{"compound": "Cs3Mg2ZnAs3", "space_group": "Pmmn", "method": "HSE06+D3", "cell volume per atom [Å3/atom]": 28}
{"compound": "Fe1 Ga1", "space_group": "#166", "method": "r²SCAN", "cell volume per atom [Å3/atom]": 13, "measured": "volume = 13.33 Å³/atom (diffraction)"}
{"compound": "Ni15 O32 Si8 V1", "space_group": "#8", "method": "r²SCAN+U", "cell volume per atom [Å3/atom]": 9}
{"compound": "layered perovskite strontium pyroniobate", "space_group": "#36", "method": "r²SCAN", "cell volume per atom [Å3/atom]": 14, "measured": "volume = 13.58 Å³/atom (diffraction)"}
{"compound": "ordered Hf0.75Zr0.25C", "space_group": "#65", "method": "r²SCAN", "cell volume per atom [Å3/atom]": 13}
{"compound": "Hf1 Na2 P2", "space_group": "#164", "method": "r²SCAN", "cell volume per atom [Å3/atom]": 21}
{"compound": "Ag4 Al5 Cu4 Ni2", "space_group": "#139", "method": "r²SCAN", "cell volume per atom [Å3/atom]": 14}
{"compound": "Cu2 O7 Ti3", "space_group": "#2", "method": "r²SCAN+U", "cell volume per atom [Å3/atom]": 12}
{"compound": "Bi1 O2 Y2", "space_group": "#139", "method": "r²SCAN", "cell volume per atom [Å3/atom]": 20}
{"compound": "Al2 O1 Zr6", "space_group": "#225", "method": "r²SCAN", "cell volume per atom [Å3/atom]": 19}
{"compound": "RuRh", "space_group": "C2/m", "method": "r²SCAN", "cell volume per atom [Å3/atom]": 14}
{"compound": "Al4 As2 Cs1 Ir10 Zn4", "space_group": "#123", "method": "r²SCAN", "cell volume per atom [Å3/atom]": 16}
{"compound": "As34 Ga37", "space_group": "#156", "method": "r²SCAN+rVV10", "cell volume per atom [Å3/atom]": 23}
{"compound": "Pb3CdRu4O14", "space_group": "Pmna", "method": "r²SCAN", "cell volume per atom [Å3/atom]": 12}
{"compound": "Ge1 O4 Pb1", "space_group": "#88", "method": "r²SCAN+rVV10", "cell volume per atom [Å3/atom]": 11}
{"compound": "Li1 Mg2 S8 Tl1 Zn4", "space_group": "#111", "method": "r²SCAN+rVV10", "cell volume per atom [Å3/atom]": 21}
{"compound": "CoGeTe", "space_group": "Pbca", "method": "r²SCAN", "cell volume per atom [Å3/atom]": 18}
{"compound": "lithium niobite", "space_group": "#187", "method": "r²SCAN", "cell volume per atom [Å3/atom]": 10, "measured": "LiNbO2 (P63/mmc): volume = 9.66 Å³/atom (diffraction)"}
{"compound": "TlReO4", "space_group": "I41/amd", "method": "r²SCAN", "cell volume per atom [Å3/atom]": 21, "measured": "TlReO4 (P21/c): volume = 18.22 Å³/atom (diffraction)"}
{"compound": "Ga1 Nb4 Se8", "space_group": "#160", "method": "r²SCAN", "cell volume per atom [Å3/atom]": 22, "measured": "Ga1 Nb4 Se8 (F-43m): volume = 21.76 Å³/atom (diffraction)"}
{"compound": "Cs8(NO2)(N3)7", "space_group": "Pc", "method": "r²SCAN", "cell volume per atom [Å3/atom]": 22}
{"compound": "Ag1 Al4 Ga7 Ti4", "space_group": "#111", "method": "r²SCAN", "cell volume per atom [Å3/atom]": 16}
{"compound": "lead metastannate", "space_group": "#74", "method": "r²SCAN", "cell volume per atom [Å3/atom]": 14, "measured": "PbSnO3 (Fd-3m): volume = 15.39 Å³/atom (diffraction)"}
{"compound": "Cu3 Mg2 O6 V1", "space_group": "#12", "method": "r²SCAN+rVV10", "cell volume per atom [Å3/atom]": 11}
{"compound": "Co1 Ir5 Ni2", "space_group": "#115", "method": "r²SCAN", "cell volume per atom [Å3/atom]": 13}
{"compound": "CoAs2O6", "space_group": "P-31m", "method": "r²SCAN+U", "cell volume per atom [Å3/atom]": 10}
{"compound": "As8 In9 Rb1 Te2", "space_group": "#131", "method": "r²SCAN+rVV10", "cell volume per atom [Å3/atom]": 30}
{"compound": "ordered K0.875Li0.125Si", "space_group": "#205", "method": "r²SCAN+rVV10", "cell volume per atom [Å3/atom]": 30}
{"compound": "Na14Hg", "space_group": "P42/mnm", "method": "r²SCAN", "cell volume per atom [Å3/atom]": 35}
{"compound": "Ni12 Sc1 Ti3", "space_group": "#187", "method": "r²SCAN", "cell volume per atom [Å3/atom]": 12}
{"compound": "Al1 Ga1 O3", "space_group": "#14", "method": "HSE", "cell volume per atom [Å3/atom]": 9}
{"compound": "Rb2Sc6Se6S3", "space_group": "P-31m", "method": "r²SCAN", "cell volume per atom [Å3/atom]": 25}